Calculated properties

With PBE+D3(BJ), we obtain for β-NaS (+3% biaxial strain in the (0001) plane) an energy relative to the unstrained cell of 8.177 meV/atom and a mean in-plane stress, positive in tension of 2.159 GPa.
Calculations on Cs2HgGeCl6 in Amm2 with DFT (PBEsol) yield a volume of 29.3 Å³/atom.
With r2SCAN meta-GGA, we obtain for CaH2 in P42/mnm a formation energy of -0.55 eV/atom. As measured, CaH2 (Pnma) has a formation enthalpy of -186.2 kJ/mol (298 K).
With GW (G0W0@PBEsol), we obtain for h-BN (-2.4% biaxial strain in the (0001) plane) a calculated smallest direct gap of 5.373 eV. In the lab, BN (hexagonal layered, P63/mmc) shows a smallest direct gap of 6.36 eV (film, 300 K, photocurrent excitation spectroscopy).
Calculations on Pt4SiGe3 in Pm with r2SCAN meta-GGA yield a lattice constant a of 5.754 Å, a lattice constant b of 3.671 Å, a lattice constant c of 6.101 Å, a density of 13.22 g/cm³, a mean distance to the nearest neighbour of 2.463 Å and a β of the conventional cell of 90.18 °.
Calculations on HfTiCr2N4 in P2/m (on the lattice of HfTiV2N4) with SCAN (remark: doubtful) yield a net magnetic moment of 0.50 μB/atom.
With DFT (PBE), we obtain for Gd3AlGe in Pm-3m a formation energy of -0.12 eV/atom.
With DFT (PBE), we obtain for Ta3SbO10 in Pm (+2.25% uniaxial strain along [010], other dimensions held) (remark: doubtful) a hole mass (harmonic mean over directions) of 2.264 m_e.
Calculations on WMoS2Se2 in Pm with PBE+D3(BJ) yield a hole mass (harmonic mean over directions) of 0.761 m_e.
Calculations on NaHgB2C2 in P-3m1 with rVV10 yield a lowest optical phonon at the zone centre (negative if imaginary) of -33.46 cm⁻¹.
Calculations on Hg3Zn3STe5 in P3m1 with DFT-LDA yield a calculated band gap of 0.00 eV.
With DFT (PBE), we obtain for K3Cl2Br in P-6m2 a volume of 33.9 Å³/atom.
Calculations on ScInN2 in Cm (+1.2% shear strain between [001] and [010]) with DFT (PBE) yield an energy relative to the unstrained cell of 0.269 meV/atom and a shear stress of 0.474 GPa.
With DFT (PBEsol), we obtain for AlGaN2 in P3m1 (remark: without LO-TO splitting) a highest zone-center phonon frequency of 700 cm-1.
Calculations on FeRhNi2 in Fm-3m with DFT (PBE) (remark: doubtful: a missing or small moment may come from starting with too little spin, or none) yield a density of 9.800 g/cm³, a mean distance to the nearest neighbour of 2.477 Å, a lattice constant a of 5.720 Å and a mean distance from the Rh site to its 8 nearest neighbours of 2.477 Å.
With r2SCAN meta-GGA, we obtain for Au3Ag2Sn in C2/m (-1.5% biaxial strain in the (001) plane) a lattice constant a of 8.865 Å, a lattice constant b of 4.874 Å, a lattice constant c of 5.795 Å, a density of 14.03 g/cm³, a mean distance to the nearest neighbour of 2.837 Å and a shortest distance from Ag to its first shell of neighbours of 2.833 Å.
Calculations on HgBr2 in P42/nmc with r2SCAN+D3(BJ) yield a lattice constant a of 4.190 Å, a lattice constant c of 11.29 Å, a density of 6.038 g/cm³, a mean distance to the nearest neighbour of 2.652 Å, a shortest distance from Hg to its first shell of neighbours of 2.652 Å and a longest distance from Hg to its first shell of neighbours of 2.652 Å. When HgBr2 (orthorhombic, Cmc21) is measured, the density is 6.08 g/cm³.
With mBJ, we obtain for Na2H4NiSe2O10 in P-1 (-1% biaxial strain in the (100) plane) a net magnetic moment of 0.11 μB/atom.
With DFT (PBEsol), we obtain for YGa2Al2N5 in Cm a calculated band gap of 1.81 eV.
With PET-OMat-S (machine-learned potential), we obtain for WMo3N4 in P2/m a bulk modulus of 348 GPa.
With DFT (PBEsol), we obtain for ZrHf2C3 in P-3m1 (on the lattice of ZrTa2C3) a resistivity times mean free path, ρλ (along c) of 28.40 10⁻¹⁶ Ω m².
Calculations on Sb3Al4P4As3 in R3m with MACE-MPA-0 (machine-learned potential) yield a lowest optical phonon at the zone centre (negative if imaginary) of 14.53 cm⁻¹.
With r2SCAN meta-GGA, we obtain for a sheet of TaSnSe4 (+3% uniaxial strain along a shortest lattice vector) a density of states within about 0.2 eV of the Fermi level of 0.435 states/eV per atom.
Calculations on NbSi5C6 in P3m1 with DFT (PBE) (remark: doubtful: it includes the strain energy of another functional's geometry) yield a formation energy of -0.09 eV/atom.